* ferroelectric LN (R3c): r2SCAN-L atomic volume 10.5 A^3/atom [measured: volume 10.62 Å³/atom (diffraction)]
* ZrSnSSe<sub>3</sub>, nanosheet: r2SCAN mean nearest-neighbor separation 2.608 Å, thickness between the outermost atoms 3.113 Å, lattice parameter a 3.768 Å, b 6.697 Å, mean bond length between the Zr site and its 6 nearest neighbours 2.677 Å
* tetragonal CuAl<sub>8</sub> (I4/mmm), (001)-plane biaxial strain: +1%: WC DOS within ~0.2 eV of E<sub>F</sub> 0.335 states/eV per atom
* tetragonal FePd<sub>2</sub>Ga (P4/mmm): PBEsol E<sub>VRH</sub> 154.5 GPa, elastic stiffness coefficient c<sub>11</sub> 224.1 GPa, elastic stiffness coefficient c<sub>12</sub> 155.1 GPa, elastic stiffness coefficient c<sub>13</sub> 155.9 GPa, elastic stiffness coefficient c<sub>33</sub> 237.9 GPa, elastic stiffness coefficient c<sub>44</sub> 66.96 GPa